{"compound": "HfNCl", "space_group": "R-3m", "measured": "a = 3.58, c = 27.71 Å (beta (SmSI-type), hexagonal setting, powder XRD)", "method": "PBE+D3(BJ)", "lattice constant a [Å]": 3.564, "lattice constant c [Å]": 27.56}
{"compound": "HfTaN2 (hafnium tantalum nitride)", "space_group": "P-6m2", "system": "neutral point defect V(N), pure-element reservoirs, 36-atom supercell", "method": "r2SCAN meta-GGA", "defect formation energy [eV]": 3.33}
{"compound": "BaCl2 (barium chloride)", "system": "film, in (110) orientation,, thickness ~10 Å, Sr replacing the outermost Ba atoms", "method": "HSE06@PBE", "CBM depth below vacuum [eV]": 1.58}
{"compound": "AlAs5In5P", "space_group": "Pmm2", "method": "r2SCAN meta-GGA", "hole eff. mass (directional harmonic avg.) [m_e]": 0.312, "energy relative to the composition-weighted average of In5AlP6 and In5AlAs6 in their Pmm2 forms [meV per atom]": 3.054}
{"compound": "CaMgSi (calcium magnesium silicide)", "space_group": "Pnma", "system": "(010) slab, thickness t = 8.8 Å", "method": "DFT (PBEsol)", "valence band maximum below the vacuum level [eV]": 3.34}
{"compound": "C3GeSiSn3", "space_group": "P3m1", "system": "2D slab, 1-layer slab", "method": "vdW-DF2", "remark": "doubtful: it includes the strain energy of another functional's geometry", "E_f [eV per atom]": 0.58}
{"compound": "B2 AlFe", "system": "(110) slab, thickness t = 6.1 Å", "method": "r2SCAN meta-GGA", "remark": "doubtful", "workfunction [eV]": 4.60}
{"compound": "AgInTe2 (silver indium telluride)", "space_group": "R3m", "system": "(11-20) slab, thickness t = 6.9 Å", "measured": "bulk AgInTe2 (I-42d): smallest direct gap 1.12 eV (300 K, absorption)", "method": "PBE+D3(BJ)", "calculated minimum direct energy gap [eV]": 0.375}
{"compound": "cubic CdCl3Cs", "space_group": "Pm-3m", "measured": "volume 28.12 Å³/atom (diffraction)", "method": "PET-OMat-S (machine-learned potential)", "mean atomic volume [Å^3/atom]": 30.3}
{"compound": "Ga3Al5As4Sb4", "space_group": "P3m1", "system": "neutral As-on-Al antisite (site 2 of 5), 48-atom cell", "method": "DFT (PBE)", "remark": "doubtful", "net spin magnetisation per cell [μ_B]": 0.291, "maximum local spin moment [μ_B]": 0.092}
{"compound": "AlB5NP5", "space_group": "P31m", "method": "PET-MAD-S 1.6 (machine-learned potential)", "C44 [GPa]": 115.3, "maximum phonon frequency at Γ (simulation cell) [cm^-1]": 849.6, "energy relative to the composition-weighted average of Al6P5N and B6P5N in their P31m forms [meV per atom]": 131.6, "Poisson's ratio (Voigt–Reuss–Hill average)": 0.180, "HV (empirical estimate) [GPa]": 20.12, "longitudinal sound speed in the polycrystalline material [km s⁻¹]": 10.79}
{"compound": "W-Ag compound W3Ag", "space_group": "P2/m", "system": "neutral point defect V(W) (site 2 of 2), 24-site supercell, μ_Ag at the Ag-rich limit", "method": "DFT (PBEsol)", "remark": "doubtful: it includes the strain energy of another functional's geometry", "defect formation energy [eV]": 3.24}
{"compound": "NbWTe4", "space_group": "P-6m2", "system": "neutral Nb interstitial, 24-atom cell", "method": "rev-vdW-DF2", "largest host-atom relaxation distance [Å]": 1.959}
{"compound": "Ca2ZnN2 (calcium zinc nitride)", "space_group": "I4/mmm", "system": "(110) slab, thickness t = 10.0 Å", "method": "PET-OMat-S (machine-learned potential)", "γ_surf [J/m^2]": 0.56}
{"compound": "PdPtF6 (palladium platinum fluoride)", "space_group": "R-3", "system": "(11-20) slab, thickness t = 13.2 Å", "method": "DFT (PBE)", "γ_surf [J/m^2]": 0.36}
{"compound": "Sn3PtTe8 (tin platinum telluride)", "space_group": "P-3m1", "system": "(10-10) slab, thickness t = 7.4 Å", "method": "DFT (PBE)", "workfunction [eV]": 4.80}